Simulation summary

Compound	Symmetry	Case	Functional	Result	experimental value
PtPd3Ge2Si2	Pm	at 4 GPa	DFT-r2SCAN	a-axis length 5.630 angstrom; cell length b 3.534 angstrom; c-axis length 6.110 angstrom; density ρ 9.776 g/cc; mean NN distance 2.440 angstrom; minimum distance from Pt to its nearest neighbors 2.399 angstrom	-
Ag5CuSn2	Pm	-	DFT (LDA)	D(E) averaged from about 0.2 eV below to about 0.2 eV above EF 0.263 states/eV per atom	-
mohite (dicopper tin trisulfide)	-	+2.4% equibiaxial strain in (001)	DFT-r2SCAN	atomic volume 20.6 A^3/atom	unstrained Cu2SnS3 (Cc): volume = 20.11 Å³/atom (diffraction)
Ag2MnSnO4	Pc	-	PBE+U	a-axis length 5.853 angstrom; cell length b 6.012 angstrom; c-axis length 9.379 angstrom; lattice angle β of the conventional cell 128.1 deg	-